Simulation summary

| formula | symmetry | system | functional | remark | volume per atom [Å^3/atom] | expt. |
|---|---|---|---|---|---|---|
| C₂₄H₁₄N₂O₂S₂ | P2₁/c, #14 | - | HSE06+D3 | - | 10 | volume 10.27 Å³/atom (100 K, diffraction) |
| orthorhombic CsPbBr₃ | - | -0.8% [010] uniaxial strain | MACE-MPA-0 (machine-learned potential) | - | 41 | unstrained CsPbBr3 (Pnma): volume 39.66 Å³/atom (293 K, diffraction) |
| Mn6CN2 | P-31m | at 15 GPa | PET-OMat-S (machine-learned potential) | - | 9 | - |
| Ni₃AgSb₂Bi | Cm, #8 | +0.75% [001] uniaxial strain | r2SCAN | - | 18 | - |
| Ti₃VRu₄ | P4/mmm, #123 | - | PBEsol | - | 14 | - |
| K₂CdSnI₆ | R3, #146 | +1% (0001) biaxial strain | HSE06 | - | 44 | - |
| MgV₂O₅ | Cmcm, #63 | - | PBEsol | - | 11 | - |
| AgBi₂S₃F | P2₁/m, #11 | - | PET-MAD-S 1.6 (machine-learned potential) | - | 22 | - |
| Y₃PdIn₅ | P-62m, #189 | +1.5% [1-100] uniaxial strain | PET-MAD-S 1.6 (machine-learned potential) | - | 24 | - |
| FeIr2Zn | P4/mmm | - | SOGGA | not the ground state | 13 | - |
| Ta₂Co₈NiGa | P3m1, #156 | - | PBEsol | - | 12 | - |
| CoSi | C2/m | - | r2SCAN | - | 12 | - |
| C2H6Cl5SeTa | Cmc21 | - | HSE06+D3 | - | 18 | - |
| Au₄Hg₃ | Immm, #71 | - | PBEsol | - | 19 | - |
| PbGe₃SSe₃ | Cm, #8 | -1.5% [010] uniaxial strain | vdW-DF2 | - | 29 | - |
| LaTlSeTe | P-6m2, #187 | -1.6% (0001) biaxial strain | PBE0 | - | 35 | - |